DFT results

ZrInCuS₃ (#63) by r²SCANh → net magnetic moment 0.00 μB/atom
Zr₂Sc₄C₅ (#12) by r2SCAN → net magnetic moment 0.00 μB/atom
LuBi (lutetium monobismuthide) (#194) by r²SCAN+rVV10 → net magnetic moment 0.00 μB/atom
Ti₃Ba₂O₈ (#12) by r2SCAN → net magnetic moment 0.00 μB/atom
Ta₂Sc₇NaC₆Cl₆ (#12) by r2SCAN → net magnetic moment 0.00 μB/atom
In₃YSe₆ (#146) by r2SCAN → net magnetic moment 0.00 μB/atom
corundum-type dititanium trioxide by HSE06 → net magnetic moment 0.00 μB/atom
CoFeTiSi (#166) by r2SCAN → net magnetic moment 0.00 μB/atom; vs expt.: CoFeTiSi (F-43m): saturation moment per atom = 0.3108 μB (magnetometry)
Ge7SbTe6 (R-3) by r²SCAN+rVV10 → net magnetic moment 0.00 μB/atom
Ir₄Ge₅ (#116) by PBEsol → net magnetic moment 0.00 μB/atom
AlGeTe (#164) by r²SCAN+rVV10 → net magnetic moment 0.00 μB/atom
In₂Mg₁₃PbAg₄Te₂₀ (#1) by r²SCAN+rVV10 → net magnetic moment 0.00 μB/atom
Re₅TaTi₂N₁₂ (#38) by r2SCAN → net magnetic moment 0.00 μB/atom
Rb2LiPtF5 (P4/mmm) by r²SCAN+rVV10 → net magnetic moment 0.00 μB/atom
W₃VC₄ (#194) by PBEsol → net magnetic moment 0.00 μB/atom
AlGa₄CoTi (#123) by BEEF-vdW → net magnetic moment 0.00 μB/atom